{"formula": "SiTe2", "sg": "I-42d", "case": "(110) surface, 20.0 Å film", "xc": "PBE0@PBE", "computed band gap [eV]": 2.17}
{"formula": "galena (PbS)", "sg": "Fm-3m", "case": "(110) surface, 18.8 Å film", "xc": "hybrid DFT (HSE06)", "computed band gap [eV]": 0.52, "experiment": "bulk PbS (NaCl type, Fm-3m): band gap = 0.42 eV"}
{"formula": "CsPbIClBr", "sg": "Pmmm", "xc": "HSE06@PBE", "computed band gap [eV]": 1.82}
{"formula": "hawleyite (CdS)", "xc": "HSE06@PBE", "computed band gap [eV]": 2.10, "experiment": "band gap = 2.5 eV"}
{"formula": "Br₁₂Ir₂MnTi", "sg": "C2", "xc": "hybrid DFT (HSE06)", "computed band gap [eV]": 1.71}
{"formula": "rutile GeO2", "sg": "P42/mnm", "case": "(101) surface, 7.2 Å film", "xc": "HSE06@PBE", "computed band gap [eV]": 2.85, "experiment": "bulk GeO2 (rutile, P42/mnm): band gap = 4.68 eV (10 K, optical absorption)"}
{"formula": "Ag2CuAl2", "case": "(001) film, about 9 Å thick ({110} on the underlying tetragonal axes), with Au for the outermost Ag", "xc": "optB88-vdW", "computed band gap [eV]": 0.00}
{"formula": "(110) zinc-blende CdTe surface", "case": "6.9 Å film", "xc": "HSE06@PBE", "computed band gap [eV]": 2.22, "experiment": "bulk CdTe (F-43m): band gap = 1.5 eV (single crystal, 300 K, photoacoustic absorption edge)"}
{"formula": "β-F₂Pb", "xc": "DFT-PBE", "computed band gap [eV]": 4.42, "experiment": "band gap = 5.0 eV (CaF2 type, approximate)"}
{"formula": "AgLiCl2", "sg": "R-3m", "xc": "DFT (LDA)", "computed band gap [eV]": 2.26}
{"formula": "(112̄0) Cd₂HgS₂Se surface", "sg": "P3m1", "case": "4.2 Å film", "xc": "DFT-PBEsol", "computed band gap [eV]": 1.69}
{"formula": "ordered HfS₁.₅Se₀.₅", "sg": "Cm", "case": "nanosheet, 1 layer", "xc": "r2SCAN+rVV10", "computed band gap [eV]": 1.16}
{"formula": "(100) ordered Hg₀.₂Mg₀.₈Te surface", "sg": "I4̄", "case": "10.2 Å film", "xc": "RPBE", "computed band gap [eV]": 1.60}
{"formula": "CoAuTl2Al2", "sg": "R-3m", "case": "(11-20) surface, 4.2 Å film", "xc": "DFT-PBE", "computed band gap [eV]": 0.00}
{"formula": "In3P2As", "sg": "I-4m2", "case": "(100) surface, 8.4 Å film", "xc": "HSE06@PBE", "computed band gap [eV]": 1.72}
{"formula": "Cd2Zn3S5", "sg": "R3m", "xc": "DFT-PBEsol", "computed band gap [eV]": 1.35}
{"formula": "ordered Sc₀.₇₅In₀.₂₅N", "sg": "R3̄m", "xc": "PBE0", "computed band gap [eV]": 2.42}
{"formula": "BaF₆Ge", "sg": "R3̄m", "xc": "HSE06@PBE", "computed band gap [eV]": 7.89}
{"formula": "(112̄0) HgSeTeZn surface", "sg": "R3m", "case": "8.8 Å film", "xc": "hybrid DFT (HSE06)", "computed band gap [eV]": 1.76}
{"formula": "(100) LiSbSn surface", "sg": "Cmc2₁", "case": "6.4 Å film", "xc": "DFT-PBEsol", "computed band gap [eV]": 0.32}
{"formula": "(112̄0) ordered MgS₀.₂₅Se₀.₇₅ surface", "sg": "P6̄m2", "case": "8.9 Å film", "xc": "HSE06@PBE", "computed band gap [eV]": 3.16}
{"formula": "Sn2CGe", "sg": "R3m", "case": "(11-20) surface, 5.9 Å film", "xc": "DFT (LDA)", "computed band gap [eV]": 0.20}
{"formula": "AlAsGaSb", "sg": "Cm", "xc": "DFT (r2SCAN)", "computed band gap [eV]": 0.67}
{"formula": "Mo₂Re₂S₁₀W", "sg": "Cm", "case": "nanosheet, 1 layer", "xc": "DFT-PBE", "computed band gap [eV]": 0.32}
{"formula": "(010) ordered GeS₀.₅Se₀.₅ surface", "sg": "Cm", "case": "3.8 Å film", "xc": "DFT (LDA)", "computed band gap [eV]": 0.94, "experiment": "bulk GeS0.5Se0.5 (alloy, Pnma): band gap = 1.28 eV (optical absorption)"}
{"formula": "(010) NbW surface", "sg": "Cmmm", "case": "9.1 Å film", "xc": "DFT (r2SCAN)", "computed band gap [eV]": 0.00}
{"formula": "Lu4S5O", "sg": "C2", "xc": "HSE06+D3(BJ)", "computed band gap [eV]": 3.39}
{"formula": "O₄WZn", "sg": "C2/c", "case": "nanosheet, 1 layer", "xc": "HSE06@PBE", "computed band gap [eV]": 5.47}
{"formula": "Ga₅InSSe₃Te₂", "case": "nanosheet", "xc": "DFT-PBEsol", "computed band gap [eV]": 1.63}
{"formula": "tetragonal SrZrO3", "sg": "I4/mcm", "xc": "HSE06@PBE", "computed band gap [eV]": 5.50}
{"formula": "ordered Hf₀.₅Zr₀.₅Se₂", "sg": "C2/m", "case": "nanosheet, 2 layers", "xc": "DFT-PBEsol", "computed band gap [eV]": 0.41}
{"formula": "WMoS4", "sg": "Cm", "xc": "GLLB-SC", "computed band gap [eV]": 1.27, "experiment": "WMoS4 (alloy, P63/mmc): band gap = 1.4 eV (photoluminescence at ambient conditions)"}